Simulation summary

| formula | space group | lab value | theory | result |
|---|---|---|---|---|
| ScLiSi2O6 | P21/c | ScLiSi2O6 (C2/c): refractive index 1.702 (at 589 nm, least principal value, optical measurement) | r2SCAN shifted to the HSE06 gap | long-wavelength limit of the optical refractive index n∞ 1.67; high-frequency dielectric constant ε∞ 2.80; optical constant n at 589 nm 1.69; long-wavelength refractive-index anisotropy 0.010; Δn(589 nm) 0.011; Abbe value 65 |
| Fr3Na2F5 | I4/mmm | - | r2SCAN shifted to the HSE06 gap with spin–orbit coupling | long-wavelength limit of the optical refractive index n∞ 1.54; high-frequency dielectric constant ε∞ 2.38; optical constant n at 589 nm 1.55; long-wavelength refractive-index anisotropy 0.006; Δn(589 nm) 0.006; Abbe value 68 |
| C3H5Cl3MnN2 | C2/c | - | r2SCAN+rVV10 shifted to the HSE06 gap | long-wavelength limit of the optical refractive index n∞ 1.72; high-frequency dielectric constant ε∞ 2.97; optical constant n at 589 nm 1.75; long-wavelength refractive-index anisotropy 0.092; Δn(589 nm) 0.098; Abbe value 42 |
| SnCs2ICl3 | I4mm | - | r2SCAN+rVV10 shifted to the HSE06 gap | long-wavelength limit of the optical refractive index n∞ 1.98; high-frequency dielectric constant ε∞ 3.91; optical constant n at 589 nm 2.46; long-wavelength refractive-index anisotropy 0.098; Δn(589 nm) 0.665; optical absorption edge at 1 μm⁻¹ (direct transitions only) 2.05 eV |
| CeS2Cl5 | P1 | - | r2SCAN+rVV10 shifted to the HSE06 gap | long-wavelength limit of the optical refractive index n∞ 1.84; high-frequency dielectric constant ε∞ 3.37; optical constant n at 589 nm 1.87; long-wavelength refractive-index anisotropy 0.246; Δn(589 nm) 0.278; Abbe value 30 |
| NbCa2O3N | Cmc21 | - | r2SCAN shifted to the HSE06 gap | long-wavelength limit of the optical refractive index n∞ 2.10; high-frequency dielectric constant ε∞ 4.42; optical constant n at 589 nm 2.17; long-wavelength refractive-index anisotropy 0.150; Δn(589 nm) 0.174; Abbe value 23 |
| Ca3Sn2S7 | P63 | - | r2SCAN+rVV10 shifted to the HSE06 gap | long-wavelength limit of the optical refractive index n∞ 2.22; high-frequency dielectric constant ε∞ 4.92; optical constant n at 589 nm 2.32; long-wavelength refractive-index anisotropy 0.097; Δn(589 nm) 0.111; optical absorption edge at 1 μm⁻¹ (direct transitions only) 3.10 eV |
| Sr3CdIrO6 | R-3c | - | r2SCAN shifted to the HSE06 gap | long-wavelength limit of the optical refractive index n∞ 2.46; high-frequency dielectric constant ε∞ 6.08; long-wavelength refractive-index anisotropy 0.565; Δn(589 nm) 1.331; optical absorption edge at 1 μm⁻¹ (direct transitions only) 1.45 eV; computed absorption onset relative to the band gap 0.17 eV |
| RbTlS | P3m1 | - | r2SCAN+rVV10 shifted to the HSE06 gap | long-wavelength limit of the optical refractive index n∞ 2.33; high-frequency dielectric constant ε∞ 5.44; optical constant n at 589 nm 2.58; long-wavelength refractive-index anisotropy 0.063; Δn(589 nm) 0.003; optical absorption edge at 1 μm⁻¹ (direct transitions only) 2.28 eV |
| C24H46Cl2P2Pd | P-1 | - | r2SCAN+rVV10 shifted to the HSE06 gap | long-wavelength limit of the optical refractive index n∞ 1.71; high-frequency dielectric constant ε∞ 2.93; optical constant n at 589 nm 1.74; long-wavelength refractive-index anisotropy 0.088; Δn(589 nm) 0.110; Abbe value 35 |
| Ga3TlI4 | Cmmm | - | r2SCAN+rVV10 shifted to the HSE06 gap | long-wavelength limit of the optical refractive index n∞ 2.72; high-frequency dielectric constant ε∞ 7.42; optical constant n at 589 nm 3.14; long-wavelength refractive-index anisotropy 0.008; Δn(589 nm) 0.011; optical absorption edge at 1 μm⁻¹ (direct transitions only) 2.12 eV |
| ThK2Br8 | C2/m | - | r2SCAN+rVV10 shifted to the HSE06 gap | long-wavelength limit of the optical refractive index n∞ 1.85; high-frequency dielectric constant ε∞ 3.41; optical constant n at 589 nm 1.94; long-wavelength refractive-index anisotropy 0.455; Δn(589 nm) 0.603; optical absorption edge at 1 μm⁻¹ (direct transitions only) 3.67 eV |
| FeF2 (ferrous fluoride) | Pbca | FeF2 (tetragonal, P42/mnm): refractive index 1.524 (single crystal, at 589 nm, along c, 298 K) | r2SCAN+U shifted to the HSE06 gap | long-wavelength limit of the optical refractive index n∞ 1.58; high-frequency dielectric constant ε∞ 2.50; optical constant n at 589 nm 1.59; long-wavelength refractive-index anisotropy 0.007; Δn(589 nm) 0.007; Abbe value 59 |
| IrKRb2F6 | C2/m | - | r2SCAN shifted to the HSE06 gap with spin–orbit coupling | long-wavelength limit of the optical refractive index n∞ 1.50; high-frequency dielectric constant ε∞ 2.26; optical constant n at 589 nm 1.51; long-wavelength refractive-index anisotropy 0.003; Δn(589 nm) 0.003; Abbe value 80 |
| Cr2MnNa2O6 | C2/m | - | r2SCAN+U shifted to the HSE06 gap | long-wavelength limit of the optical refractive index n∞ 2.07; high-frequency dielectric constant ε∞ 4.27; optical constant n at 589 nm 2.15; long-wavelength refractive-index anisotropy 0.267; Δn(589 nm) 0.315; Abbe value 17 |
| NaLi3CrSbO6 | C2 | - | r2SCAN+U shifted to the HSE06 gap | long-wavelength limit of the optical refractive index n∞ 1.84; high-frequency dielectric constant ε∞ 3.39; optical constant n at 589 nm 1.87; long-wavelength refractive-index anisotropy 0.074; Δn(589 nm) 0.081; Abbe value 41 |
| BiCaO3 | R3 | - | r2SCAN shifted to the HSE06 gap | long-wavelength limit of the optical refractive index n∞ 2.14; high-frequency dielectric constant ε∞ 4.58; optical constant n at 589 nm 2.25; long-wavelength refractive-index anisotropy 0.109; Δn(589 nm) 0.147; Abbe value 9.4 |
| AgAcSrS3 | Cmcm | - | r2SCAN+rVV10 shifted to the HSE06 gap | long-wavelength limit of the optical refractive index n∞ 2.35; high-frequency dielectric constant ε∞ 5.54; optical constant n at 589 nm 2.48; long-wavelength refractive-index anisotropy 0.047; Δn(589 nm) 0.050; Abbe value 14 |
| C10H13N3O7 | P21 | - | r2SCAN+rVV10 shifted to the HSE06 gap | long-wavelength limit of the optical refractive index n∞ 1.66; high-frequency dielectric constant ε∞ 2.76; optical constant n at 589 nm 1.70; long-wavelength refractive-index anisotropy 0.225; Δn(589 nm) 0.266; Abbe value 23 |
| Zn2P2S7 | C2 | - | r2SCAN shifted to the HSE06 gap | long-wavelength limit of the optical refractive index n∞ 2.34; high-frequency dielectric constant ε∞ 5.47; optical constant n at 589 nm 2.44; long-wavelength refractive-index anisotropy 0.060; Δn(589 nm) 0.062; Abbe value 17 |
| double perovskite MnCoNd2O6 | - | - | r2SCAN+U shifted to the HSE06 gap | long-wavelength limit of the optical refractive index n∞ 2.40; high-frequency dielectric constant ε∞ 5.74; optical constant n at 589 nm 2.60; long-wavelength refractive-index anisotropy 0.027; Δn(589 nm) 0.036; optical absorption edge at 1 μm⁻¹ (direct transitions only) 3.00 eV |
| AmRbPS4 | P21/m | - | r2SCAN+rVV10 shifted to the HSE06 gap | long-wavelength limit of the optical refractive index n∞ 2.30; high-frequency dielectric constant ε∞ 5.30; optical constant n at 589 nm 2.62; long-wavelength refractive-index anisotropy 0.157; Δn(589 nm) 0.428; optical absorption edge at 1 μm⁻¹ (direct transitions only) 1.65 eV |
| BeTlRbCl4 | P21/m | - | r2SCAN+rVV10 shifted to the HSE06 gap | long-wavelength limit of the optical refractive index n∞ 1.78; high-frequency dielectric constant ε∞ 3.16; optical constant n at 589 nm 1.81; long-wavelength refractive-index anisotropy 0.014; Δn(589 nm) 0.017; Abbe value 35 |
| La2ZnRuO6 | P21/m | - | r2SCAN shifted to the HSE06 gap | long-wavelength limit of the optical refractive index n∞ 2.47; high-frequency dielectric constant ε∞ 6.08; optical constant n at 589 nm 2.25; long-wavelength refractive-index anisotropy 0.109; Δn(589 nm) 0.604; optical absorption edge at 1 μm⁻¹ (direct transitions only) 1.87 eV |